First-principles data

When intermetallic MgTiGa6 [No. 225] is calculated with DFT (r2SCAN), the volume is 16.3 Å³ per atom.
When strontium manganese osmium oxide (Sr2MnOsO6) [No. 87] is calculated with DFT (r2SCAN), the volume is 12.1 Å³ per atom.
When HoTeF [P-3m1] is calculated with r²SCAN+rVV10, the volume is 25.4 Å³ per atom.
We ran r²SCAN+U on Fe2O(AsO4) [No. 15] and found that its volume is 12.0 Å³ per atom.
When thallium gold hafnium selenide (Tl2Au2HfSe4) [No. 134] is calculated with r²SCAN+rVV10, the volume is 27.1 Å³ per atom.
When titanium copper gallium germanide (TiCuGaGe) [No. 129] is calculated with r²SCAN+rVV10, the volume is 14.7 Å³ per atom.
When CoCl2 [Cmce] is calculated with DFT-PBE, the volume is 24.4 Å³ per atom. When CoCl2 (R-3m) is measured, the volume is 21.09 Å³/atom (diffraction).
We ran r²SCANh on NaMg2NSe [No. 123] and found that its volume is 15.9 Å³ per atom.